DFT results

DFT-r2SCAN run on La₉Cu₄Pd₅O₁₈ (P4/mmm, tetragonal) finished: smallest principal plasma frequency ħω_p = 2.53 eV, middle principal plasma frequency normalised by the highest = 1, flat-surface solar absorptance = 59 %, visible light transmission (VLT) at 10 nm film thickness = 69 %, plasmonic quality factor −ε1/ε2 at 633 nm = 0.00, spectral reflectance at 633 nm = 15 %
Boltzmann equation in r2SCAN+U run on Mg₄NiO₅ (R3̄m, rhombohedral), temperature: 300 finished: average phonon linewidth-to-frequency ratio at 300 K from the Boltzmann transport equation with r2SCAN+U = 0.88 %
r2SCAN+D4 run on ThS2 (P63/mmc) finished: mass per unit volume = 5.74 g/cm³, E_hull (compound itself excluded from the hull) = 488 meV/atom; vs experiment: ThS2 (Pnma): density = 7.3 g/cm³ (pycnometry)
Boltzmann equation in r2SCAN run on NbFeSb (F4̄3m, cubic) finished: fractional contribution of intermode tunnelling to κph at T = 300 K from the phonon Boltzmann equation in r2SCAN = 0.00 %, max-to-min anisotropy ratio of the phonon thermal conductivity at 300 K from r²SCAN BTE calculations = 1.00, κ_lat along the lowest-conductivity axis (T = 300 K, BTE, r²SCAN) = 30.50 W/m·K, average frequency-normalised phonon linewidth at 300 K (Boltzmann transport, r2SCAN) = 0.50 %, average lattice thermal conductivity at 300 K from the Boltzmann transport equation with r2SCAN = 30.50 W/m·K; vs experiment: thermal conductivity = 17 W/(m K) (polycrystal, 295 K)
DFT-r2SCAN run on ScBO₃ (Cmcm, orthorhombic), temperature: 300 finished: LTC in the direction of easiest heat flow at 300 K from the phonon Boltzmann equation at the r2SCAN level = 23.71 W/m·K, Tr(κL)/3 of the isotopically pure material at 300 K (BTE, r2SCAN functional) = 18.37 W/m·K, 4-phonon to total scattering rate ratio for heat-carrying modes (phonon BTE, r2SCAN, 300 K) = 6.1 %, Λ50 at 300 K (phonon BTE, r2SCAN) = 33.8 nm, κ_lat along the a axis at 300 K from the phonon Boltzmann equation in r2SCAN = 23.71 W/m·K, BTE-calculated b-direction phonon thermal conductivity κph at 300 K in r2SCAN = 13.44 W/m·K; vs experiment: ScBO3 (R-3c): thermal conductivity = 23 W/(m K) (along c, 300 K, absolute steady-state longitudinal heat flow)
DFT-r2SCAN run on BaTeF (P4/nmm, tetragonal) finished: absolute reflectance anisotropy between polarizations at 633 nm = 80 points, imaginary part of the interband dielectric function averaged over 800–2500 nm = 0.1, ⟨σ_abs⟩/V over the 700–1350 nm band for a small sphere in H₂O = 1.0 μm² per μm³, ⟨σ_abs⟩/V over the 400–700 nm band for a small sphere in H₂O = 58.7 μm² per μm³
DFT-r2SCAN run on ε-Ti₂N (101) finished: surface formation energy = 2.75 J m⁻²
PBEsol, for the best-conducting or the mean polarisation run on Mg3Hf2N4 (R-3m), wavelength: 633, thickness: 10 (remark: above a zero of ε1 at 1.74 eV that is too damped to count) finished: lowest plasmon energy (best-conducting or mean polarization) = 19.81 eV
DFT-r2SCAN run on ZnGaGeN₃ (P2₁, monoclinic) finished: volume = 11.4 A^3/atom
DFT-r2SCAN run on Ge₃O₃N₂ (Pbam, orthorhombic) finished: formation enthalpy = -1.01 eV per atom
r2SCANh run on Ta2O5 (C2) finished: calculated band gap = 3.69 eV; vs experiment: Ta2O5 (phase not stated): band gap = 3.85 eV (crystalline)
HSE06, with r2SCAN's spin-orbit correction run on Y₃In₃Sb₂O₁₄ (C2/m, monoclinic), wavelength: 248, thickness: 2000, diameter: 50, bias: 3, gap: HSE06, bands: semilocal finished: calculated energy gap of the photodiode's absorbing layer = 3.73 eV